| compound | symmetry | case | theory | remark | result | measured |
|---|---|---|---|---|---|---|
| cubic manganese(III) oxide | - | - | PBEsol | - | Voigt–Reuss–Hill shear modulus 67.72 GPa; isotropic Young's modulus in the Voigt–Reuss–Hill (VRH) scheme 181.5 GPa; elastic tensor component C$_{11}$ 280.5 GPa; elastic tensor component C$_{12}$ 144.1 GPa; elastic tensor component C$_{44}$ 67.38 GPa; maximum atom-resolved spin moment 3.448 Bohr magnetons | Mn2O3 (Pbca): ordered moment = 3.5 μB (for Mn, 2 K, neutron powder diffraction) |
| tetragonal CaScSb$_{2}$ | I4/mmm | +3.6% (001) biaxial strain | r²SCAN | - | a-axis lattice constant 4.679 Å; c 21.98 Å; mass per unit volume 4.534 g/cc; nearest-neighbor distance averaged over all atoms 3.090 Å; smallest first-neighbour distance of scandium 2.904 Å; distance from Sc to its farthest first-shell neighbor 3.309 Å | - |
| cubic Heusler Mn3Ge | Fm-3m | - | PBEsol | doubtful | total magnetic moment per atom 0.26 Bohr magnetons per atom | Mn3Ge (D0_22, I4/mmm): saturation moment per atom = 0.23 μB (298 K, composition Mn3.4Ge) |
| FeCo2Ni9 | P4/mmm | at 8 GPa | LDA | - | volume per atom 9.8 A^3/atom | - |